| compound | symmetry | case | theory | remark | calculated band gap [eV] | measured |
|---|---|---|---|---|---|---|
| scheelite-type barium tungstate | - | - | PBE0 | - | 7.19 | - |
| wulfenite (lead molybdate) | - | geometry optimized with r2SCAN | HSE06 | - | 3.74 | - |
| monoclinic NiP2 | C2/c | - | vdW-DF-cx | - | 0.26 | optical gap 0.73 eV (298 K) |
| orthorhombic perovskite lanthanum indate | - | geometry optimized with r2SCAN | evGW0 | - | 4.92 | - |
| monoclinic calcium metavanadate | C2/m | geometry optimized with r2SCAN | HISS | - | 5.27 | - |
| orthorhombic Ba4B11O20F | Cmc2_1 | geometry optimized with r2SCAN | G0W0 from r²SCAN | - | 8.02 | - |
| paramelaconite (Cu4O3) | - | - | HSE06 | - | 2.49 | Cu4O3 (I41/amd): band gap 1.5 eV (film, optical absorption) |
| tetragonal neodymium vanadate | - | - | optB88-vdW | 4f levels left out | 2.91 | optical gap 3.72 eV (at room temperature, by reflectance and optical absorption, on a single crystal) |